Computed values

When α-PbO2-type GeO2 (Pbcn) is calculated with PBEsol (remark: without LO-TO splitting), the top optical phonon is 784 cm⁻¹. In the lab, GeO2 (rutile, P42/mnm) shows a highest zone-centre phonon of 870 cm⁻¹ (single crystal, nonpolarized backscattering Raman).